First-principles data

We ran SevenNet-0 (machine-learned potential) on Sc$_3$C$_2$F (P$\bar{3}$m1) and found that its ΔH$_f$ is -1.4 eV atom⁻¹.
We ran PBE on SrLuGaO$_4$ (I4mm) and found that its ΔH$_f$ is -2.6 eV atom⁻¹.
We ran TPSS on TaTiCSi (R3m) (remark: doubtful: it includes the strain energy of another functional's geometry) and found that its ΔH$_f$ is -0.6 eV atom⁻¹.
Experiment gives LiTaO3 (R3c) a formation enthalpy of -1416 kJ/mol, or -2.935 eV/atom (rhombohedral, powder, 298 K, oxide melt solution calorimetry with thermochemical cycle). We ran SevenNet-l3i5 (machine-learned potential) on ferroelectric lithium tantalate and found that its ΔH$_f$ is -2.7 eV atom⁻¹.
When Zn$_5$Se$_4$Te (I$\bar{4}$m2) is calculated with PBEsol+D3(BJ), the ΔH$_f$ is -0.5 eV atom⁻¹.
When Hf5Te4 (I4/m) is calculated with MACE-MPA-0 (machine-learned potential), the ΔH$_f$ is -0.7 eV atom⁻¹.
When Bi2TiAlO6 (I4/m) is calculated with LDA, the ΔH$_f$ is -2.4 eV atom⁻¹.
We ran PET-OMat-S (machine-learned potential) on Cs$_4$RhAuC$_4$ (P$\bar{3}$m1) and found that its ΔH$_f$ is 0.1 eV atom⁻¹.
When Zr3Ge3N8 (R3) is calculated with PET-OMat-S (machine-learned potential), the ΔH$_f$ is -0.7 eV atom⁻¹.
We ran r2SCAN on GeSi$_5$C$_6$ (P3m1) and found that its ΔH$_f$ is -0.2 eV atom⁻¹.
We ran SCAN on BaSrZr$_2$O$_6$ (Pmm2) (remark: doubtful: it includes the strain energy of another functional's geometry) and found that its ΔH$_f$ is -3.7 eV atom⁻¹.
We ran PBE on HfZrGe$_2$N$_4$ (Pmm2) (remark: doubtful: it includes the strain energy of another functional's geometry) and found that its ΔH$_f$ is -0.4 eV atom⁻¹.